| Formula | Symmetry | System | Theory | Remark | Result | experiment |
|---|---|---|---|---|---|---|
| (110) TiFe₃Al₂ surface | P4/mmm | slab thickness = 12.2 Å | r2SCAN | doubtful | net spin moment 0.55 μB per atom | - |
| Ta₃Fe | Pm3̄n | neutral iron-site vacancy (VFe), 32-atom supercell, Fe-rich conditions | PBEsol | - | energy of formation 3.87 eV | - |
| VMnCoPt | P-1 | - | r2SCAN | doubtful | volume per atom 13.4 Å³/atom | - |
| Sr₃Ti₂RhO₉ | P3̄m1 | vanadium replacing titanium, sublattice concentration 1/6 | PBEsol | - | DOS near EF (about ±0.4 eV) 0.261 states/eV per atom; spin polarization ratio near the Fermi energy -23.30 %; net spin magnetization integrated over the cell 1.925 μ_B; largest local spin magnetic moment μ_spin 0.340 μ_B | - |
| SiBiTe₃ | - | neutral silicon-on-bismuth antisite (SiBi) in a sheet, supercell of 30 atoms | optB86b-vdW | doubtful | net spin magnetization integrated over the cell 0.498 μ_B; largest local spin magnetic moment μ_spin 0.071 μ_B | - |
| ZnWO4 | P2/c | Ru substituting for W, 1 in 4 | PBEsol | - | net spin magnetization integrated over the cell 2 μ_B; largest local spin magnetic moment μ_spin 0.897 μ_B | - |
| TiMo3 | Cmmm | (010) surface, 4.5 Å film | HSEsol | - | work function φ 4.69 eV | - |
| FeN2 | Pnnm | (010) surface, 6.8 Å film | LDA | - | work function φ 4.57 eV | - |
| (110) In₈Sn₃ surface | C2/m | slab thickness = 8.7 Å | HSE06 | - | DOS near EF (about ±0.2 eV) 0.304 states/eV per atom | - |
| (0001) HfGe₂ surface | P6₂22 | slab thickness = 11.6 Å | PET-OMAD-S (machine-learned potential) | - | surface energy σ 1.63 J m⁻² | - |
| CuAl5 | Pmmm | (110) surface, 9.0 Å film | r2SCAN | - | computed E_gap 0.00 eV | - |
| (001) TiSnS₄ surface | P2₁/c | slab thickness = 12.2 Å | r2SCAN+SOC | - | surface energy σ -0.23 J m⁻² | - |
| CrGaSe₃ | Cmc2₁ | - | rVV10 | - | volume per atom 23.1 Å³/atom | CrGaSe3 (Pnma): volume 23.41 Å³/atom (diffraction) |
| MgAcReO6 | P312 | - | PBEsol | - | compression modulus 115 GPa | - |
| ZnGeSbP | I2₁2₁2₁ | - | mBEEF | - | computed E_gap 0.40 eV | - |
| Fe₅Pd₇ | C2/m | - | LDA | - | DOS near EF (about ±0.4 eV) 0.878 states/eV per atom; spin polarization ratio near the Fermi energy -57.28 %; largest local spin magnetic moment μ_spin 3.183 μ_B | - |
| Co₄PdNi | P6̄m2 | - | PBEsol+SOC | - | net spin moment 1.28 μB per atom | - |
| ScTiIrCo | F4̄3m | neutral scandium-on-iridium antisite (ScIr), supercell of 32 atoms | PBEsol | - | average nearest-neighbor outward relaxation at the defect site 0.078 Å; greatest distance moved by any host atom 0.102 Å | - |
| Ca₂N₂S | C2/c | - | PBEsol | - | volume per atom 16.8 Å³/atom | - |
| Pd6SnTe2 | I4mm | (100) surface, 6.0 Å film | r2SCAN | - | surface energy σ 0.96 J m⁻² | - |
| Nb₃Te₄ | P6₃/m | cadmium replacing niobium (CdNb), sublattice concentration 1/18 | r2SCAN | - | DOS near EF (about ±0.4 eV) 0.373 states/eV per atom | - |
| (101̄0) Ca₂HfIr₃ surface | P6₃/mmc | slab thickness = 14.7 Å | HSE06 | - | work function φ 3.25 eV | - |
| FeIr2 | C2/c | - | r2SCAN | - | lattice constant a 5.370 Å; b-axis length 5.370 Å; lattice parameter c 11.69 Å | - |
| Ta₃TiC₄ | I4/mmm | - | r2SCAN | - | DOS near EF (about ±0.2 eV) 0.298 states/eV per atom | - |